Computed values

## ordered In0.5Al1.5O3 (R3, rhombohedral), substitutional Ge on the Al site (site 1 of 3), 1 in 12
GGA-PBE results
lattice parameter a: 5.043 angstrom
unit-cell parameter c: 13.49 angstrom
mean dopant-site bond length (CN = 6): 2.061 angstrom
ΔV_atom/V_atom: 1.748 %

## HfGeO4 (I41/a)
GGA-PBEsol results
lattice parameter a: 4.843 angstrom
unit-cell parameter c: 10.44 angstrom
ρ_calc: 8.551 g/cc
average nearest-neighbor distance around Hf (CN = 8): 2.176 angstrom
measured: a = 4.849 Å (scheelite, X-ray diffraction)

## ordered Al0.75Ga0.25N (P3m1, trigonal)
GGA-PBE results
lattice parameter a: 3.150 angstrom
unit-cell parameter c: 20.32 angstrom

## C1 N5 Ti6 (P2/m, monoclinic), substitutional Cr on the Ti site (site 2 of 4), 1 in 12
GGA-PBE results
lattice parameter a: 4.249 angstrom
cell length b: 4.246 angstrom
unit-cell parameter c: 6.725 angstrom
mean dopant-site bond length (CN = 6): 2.106 angstrom
ΔV_atom/V_atom: -0.690 %

## yellow-phase CsPbI3
GGA-PBEsol results
lattice parameter a: 10.42 angstrom
cell length b: 4.761 angstrom
unit-cell parameter c: 17.65 angstrom
ρ_calc: 5.464 g/cc
mean nearest-neighbour distance: 3.292 angstrom
shortest interatomic contact: 3.077 angstrom
measured: a = 10.455, b = 4.801, c = 17.773 Å (powder X-ray diffraction, on the paper's own axes)

## Gd1 Sb2 Y1 (R-3m, rhombohedral)
GGA-PBE results
lattice parameter a: 4.412 angstrom
unit-cell parameter c: 21.61 angstrom
ρ_calc: 6.697 g/cc
mean nearest-neighbour distance: 3.115 angstrom
shortest interatomic contact: 3.110 angstrom

## L12 TaCo3 (Pm-3m)
GGA-PBEsol results
lattice parameter a: 3.597 angstrom
ρ_calc: 12.77 g/cc
mean nearest-neighbour distance: 2.543 angstrom
shortest interatomic contact: 2.543 angstrom
measured: a = 3.647 Å (α, fcc), density 12.25 g/cm³ (α, Cu3Au type, X-ray density, metastable phase, X-ray diffraction)

## ordered W0.25Mo0.75N (P-3m1, trigonal), substitutional Bi on the Mo site (site 1 of 2), 8.33% Bi
GGA-PBEsol results
lattice parameter a: 2.873 angstrom
unit-cell parameter c: 11.48 angstrom
mean dopant-site bond length (CN = 6): 2.386 angstrom
ΔV_atom/V_atom: 3.916 %

## Hg1 Mg1 S4 Zn2 (P3m1, trigonal)
GGA-PBEsol results
lattice parameter a: 3.914 angstrom
unit-cell parameter c: 12.98 angstrom
ρ_calc: 4.667 g/cc
mean nearest-neighbour distance: 2.376 angstrom
shortest interatomic contact: 2.316 angstrom

## Bi1 Sb1 Te3 (P21/m, monoclinic)
PBE+D3(BJ) results
lattice parameter a: 7.488 angstrom
cell length b: 4.319 angstrom
unit-cell parameter c: 10.34 angstrom
ρ_calc: 7.301 g/cc
mean nearest-neighbour distance: 3.028 angstrom
angle β between the conventional lattice vectors a and c: 103.9 deg

## S1 Te5 Zn6 (Cm, monoclinic)
GGA-PBE results
lattice parameter a: 15.89 angstrom
cell length b: 4.283 angstrom
unit-cell parameter c: 10.21 angstrom

## Al2AsP (P3m1), Zn substituting for Al (site 5 of 6), 1 in 18
DFT-LDA results
lattice parameter a: 3.907 angstrom
unit-cell parameter c: 19.27 angstrom
mean dopant-site bond length (CN = 4): 2.401 angstrom
ΔV_atom/V_atom: -0.320 %

## WMo (Pmm2)
GGA-PBEsol results
lattice parameter a: 4.444 angstrom
cell length b: 4.446 angstrom
unit-cell parameter c: 6.280 angstrom
ρ_calc: 14.98 g/cc
mean nearest-neighbour distance: 2.719 angstrom
shortest interatomic contact: 2.718 angstrom

## Al2 N1 P1 (P3m1, trigonal), substitutional Cd on the Al site (4-fold site), 25% Cd
GGA-PBE results
lattice parameter a: 3.379 angstrom
unit-cell parameter c: 6.354 angstrom
mean distance between the dopant and the closest atom: 2.247 angstrom
ΔV_atom/V_atom: 2.873 %

## Pt3 Se4 Te2 (P3m1, trigonal)
PBE+D3(BJ) results
lattice parameter a: 3.877 angstrom
unit-cell parameter c: 14.60 angstrom

## high quartz (SiO2)
GGA-PBE results
lattice parameter a: 5.107 angstrom
unit-cell parameter c: 5.588 angstrom
ρ_calc: 2.371 g/cc
mean nearest-neighbour distance: 1.623 angstrom
average nearest-neighbor distance around Si (CN = 4): 1.623 angstrom
measured: a = 5.038, c = 5.46 Å (high-quartz), density 2.52 g/cm³ (α-quartz (high-temperature form))

## ordered MgS0.75Te0.25 (Pm, monoclinic), substitutional Sb on the Te site (site 2 of 2), 1 in 4
r²SCAN results
lattice parameter a: 9.824 angstrom
cell length b: 4.072 angstrom
unit-cell parameter c: 10.04 angstrom
mean dopant-site bond length (CN = 4): 2.790 angstrom
ΔV_atom/V_atom: -0.050 %

## O4 Ti1 W1 (Cm, monoclinic)
GGA-PBEsol results
lattice parameter a: 12.14 angstrom
cell length b: 3.886 angstrom
unit-cell parameter c: 6.526 angstrom
angle β between the conventional lattice vectors a and c: 110.1 deg

## Ge5 Si9 (R3m, rhombohedral), substitutional P on the Ge site (site 5 of 5), 1 in 15
GGA-PBEsol results
lattice parameter a: 3.894 angstrom
unit-cell parameter c: 66.46 angstrom
mean dopant-site bond length (CN = 4): 2.381 angstrom
ΔV_atom/V_atom: -0.591 %

## Al1 Ga5 N6 (Cm, monoclinic)
GGA-PBE results
lattice parameter a: 16.64 angstrom
cell length b: 3.203 angstrom
unit-cell parameter c: 5.211 angstrom

## GeScSbSe4 (R3m)
PBE+D3(BJ) results
lattice parameter a: 3.864 angstrom
unit-cell parameter c: 38.31 angstrom
ρ_calc: 5.583 g/cc
mean nearest-neighbour distance: 2.672 angstrom
mean interlayer d-spacing: 12.77 angstrom

## Al1 O4 Sc1 Zn1 (R3m, rhombohedral)
GGA-PBEsol results
lattice parameter a: 3.214 angstrom
unit-cell parameter c: 25.23 angstrom
ρ_calc: 4.444 g/cc
mean nearest-neighbour distance: 1.924 angstrom
shortest interatomic contact: 1.856 angstrom

## Nb2CN (P-3m1), under +2% of biaxial strain in the (0001) plane
GGA-PBEsol results
lattice parameter a: 3.073 angstrom
unit-cell parameter c: 5.368 angstrom

## B1 In1 N4 Sc2 (Cm, monoclinic)
GGA-PBEsol results
lattice parameter a: 11.40 angstrom
cell length b: 3.434 angstrom
unit-cell parameter c: 5.737 angstrom
ρ_calc: 4.570 g/cc
mean nearest-neighbour distance: 1.832 angstrom
angle β between the conventional lattice vectors a and c: 118.5 deg

## B3Al4NAs6 (Cm)
GGA-PBEsol results
lattice parameter a: 6.225 angstrom
cell length b: 3.598 angstrom
unit-cell parameter c: 21.39 angstrom

## C7 Nb1 Ta6 (R-3m, rhombohedral), substitutional Si on the C site (site 4 of 4), 14.3% Si
r²SCAN results
lattice parameter a: 3.149 angstrom
unit-cell parameter c: 58.77 angstrom
mean dopant-site bond length (CN = 6): 2.803 angstrom
ΔV_atom/V_atom: 7.629 %

## As3 Ga2 In2 Sb1 (R3m, rhombohedral), substitutional Mg on the In site (next to 4 As), 1 in 8
GGA-PBEsol results
lattice parameter a: 4.221 angstrom
unit-cell parameter c: 41.69 angstrom
mean dopant-site bond length (CN = 4): 2.563 angstrom
ΔV_atom/V_atom: -0.506 %

## cubic NiO, substitutional Cr on the Ni site, 1 in 16
GGA-PBE results
remark: not the ground state
lattice parameter a: 4.224 angstrom
mean dopant-site bond length (CN = 6): 2.038 angstrom
ΔV_atom/V_atom: 0.774 %

## K2 Nb1 O6 Ta1 (Pm, monoclinic)
GGA-PBEsol results
lattice parameter a: 3.982 angstrom
cell length b: 7.965 angstrom
unit-cell parameter c: 4.015 angstrom

## Cd1 Cs1 F3 (R-3m, rhombohedral), under +3% of biaxial strain in the (111) plane (on the ordered crystal's own axes)
GGA-PBE results
lattice parameter a: 6.640 angstrom
unit-cell parameter c: 7.686 angstrom

## half-Heusler TiFeSb
GGA-PBEsol results
lattice parameter a: 5.874 angstrom
ρ_calc: 7.388 g/cc
mean nearest-neighbour distance: 2.544 angstrom
shortest interatomic contact: 2.544 angstrom

## Li4PdCdIn2 (R3m)
GGA-PBE results
lattice parameter a: 4.650 angstrom
unit-cell parameter c: 22.93 angstrom